We ran LDA on the R8 Ge (11-20) surface (7.5 Å film, hydrogen-capped) and found that its EA is 3.4 eV.
We ran r2SCAN+D3(BJ)-ATM on a (100) film of SrCaTi2O6 (about 8 Å thick, with S for the outermost O) and found that its valence band maximum below the vacuum level is 7.3 eV.
When neutral antisite Li on the Ag sublattice in Ag2ScLi2 in #12 (30-atom cell, from the pure elements) is calculated with PBEsol, the ΔEf is 0.7 eV.
When a neutral Sn vacancy (site 2 of 3) in SnSiC2 in P3m1 (36-atom cell) is calculated with PBEsol+D3(BJ) (remark: doubtful: the moment doesn't fit the electron count, so bands are partly filled on this k-mesh), the total spin moment ms of the cell is 0.946 μ_B and the largest atomic spin magnetic moment is 0.665 μ_B.
We ran PBEsol on Ru replacing Ti in a sheet of TiBr3 (1 in 8) and found that its total spin moment ms of the cell is 6 μ_B and its largest atomic spin magnetic moment is 0.821 μ_B.
Measurements on bulk TiZrO4 (alloy, Pbcn) find a band gap of 3.65 eV (diffuse reflectance at room temperature). When the TiZrO4 (110) surface in #12 (10.9 Å film) is calculated with PW91, the theoretical Eg^dir is 3.174 eV.
When AlBN2 in P3m1 is calculated with MACE-MPA-0 (machine-learned potential), the volume is 8 A^3/atom.
When Nb2AsP in #44 is calculated with LDA (remark: doubtful), the mean density of states in a window of roughly ±0.2 eV centred on EF is 0.175 states/eV per atom and the avg. Fermi velocity vF is 3.106 10⁵ m/s.